DFT results

According to r2SCAN, HfMg (P4/nmm) has an electrical resistivity of a square nanowire 8 nm wide at 300 K (r2SCAN) of 30.3 μΩ cm. According to r2SCAN, Ag$_5$Pd$_4$Pr (P4/mmm) has an atomic volume of 18 Å³ per atom. At the r2SCAN level, Ga$_3$PTe$_3$ (C222$_1$) shows a ρ$_{calc}$ of 5.30 g/cc, an energy relative to the most stable decomposition products of 27 meV atom⁻¹ and an energy of cohesion of 3.08 eV per atom. At the PBE level, ThPt2 (P6/mmm) shows a magnetic moment per atom of 0.0 μB/atom. At the HSE06 level, chalcopyrite ZnSnAs2 (I-42d) shows a calculated lowest direct bandgap of 0.70 eV. In the lab, ZnSnAs2 (I-42d) shows a band gap of 0.7 eV (polycrystal, thermal gap from Arrhenius slope of high-temperature conductivity). At the r2SCAN level, langasite-type Ca$_3$Ga$_3$O$_{14}$Si$_2$Ta shows an ε$_∞$ of 3.28, a frequency of the lowest Γ-point optical mode of 47 cm^-1, a highest phonon frequency at Γ with the non-analytical term correction of 1038 cm^-1 and an average frequency of the IR-active modes of 68 cm^-1. According to G₀W₀@r2SCAN, Br$_4$KLi$_3$ (I-42m) has a G0W0-corrected r2SCAN minimum direct band gap of 7.38 eV and a ΔE$_g$ (direct minus fundamental, G0W0 from r²SCAN) of 0.00 eV. At the r2SCAN level, HgO$_8$P$_2$Zn$_2$ (P-1) shows a ρ$_{calc}$ of 4.40 g/cc, an energy relative to the most stable decomposition products of 29 meV atom⁻¹ and an energy of cohesion of 4.44 eV per atom. At the r2SCAN level, GeMg$_3$Ru$_2$ (Fd-3m) shows an atomic volume of 17 Å³ per atom. At the r2SCAN+rVV10 level, F$_3$OSb (P-1) shows a ρ$_{calc}$ of 4.96 g/cc, an energy relative to the most stable decomposition products of 10 meV atom⁻¹ and an energy of cohesion of 3.82 eV per atom. According to r2SCAN, Ho$_7$In (Fm-3m) (remark: 4f moments left out) has a magnetic moment per atom of 0.0 μB/atom. According to r2SCAN+rVV10, NbO2(CNO) (C2) (remark: without LO-TO splitting) has an ω$_{max}$(Γ) of 2278 cm^-1.